First-principles data

1. ScPt5Sb in P4/mmm: LDA electronic DOS in a window of about ±0.2 eV centered on the Fermi energy 0.177 states/eV per atom
2. Cu3Tl2SeS in R3m: LDA electronic DOS in a window of about ±0.2 eV centered on the Fermi energy 0.240 states/eV per atom
3. MgPb3S4 in C2/m, +1% biaxial strain parallel to (001): PET-OMat-S (machine-learned potential) V/N 25.2 Å^3/atom
4. In3AlP3As in P3m1, -2.25% biaxial strain in the (0001) plane: HSE06 V/N 24.1 Å^3/atom
5. CoAu2Ni2 in I4mm: PBEsol magnetic moment 0.51 μB per atom
6. BiTeF in P3m1: SevenNet-l3i5+D3(BJ) (machine-learned potential) elastic stiffness coefficient c44 15.69 GPa, ν_H 0.334
7. HfTiCoSi2 in I-4m2: MACE-MPA-0 (machine-learned potential) bulk modulus B_0 148 GPa
8. ordered MnSe0.2Te0.8 in I-4m2, lattice fixed to that of Cd5SeTe4: MACE-MPA-0 (machine-learned potential) elastic stiffness coefficient c44 20.87 GPa, ν_H 0.304, longitudinal sound speed in the polycrystalline material 3.763 km s⁻¹, shear sound speed (polycrystalline) 1.997 km s⁻¹, Debye temperature from elastic constants 202.3 K
9. ZrCo2Al in Fm-3m: PBEsol cell parameter a 5.996 Å, crystal density 7.276 g/cm³, avg. NN distance r_NN 2.596 Å [measured: a = 6.081 Å (L2_1 (Heusler))]
10. chalcopyrite ZnSnAs2 in I-42d, +1.6% uniaxial strain along [110]: PBEsol V/N 25.3 Å^3/atom [measured: unstrained ZnSnAs2 (I-42d): volume = 25.04 Å³/atom (diffraction)]
11. CaIrIn2 in Cmcm: PBEsol reflectance at 589 nm 50.27 %, refractive index n (λ = 589 nm) 2.691, Im(ñ) at 589 nm 2.832, refractive index n (λ = 193 nm) 1.212, Im(ñ) at 193 nm 1.956
12. YScIn2N4 in R3m, +3% biaxial strain parallel to (0001): PBEsol m_e* 0.21 mₑ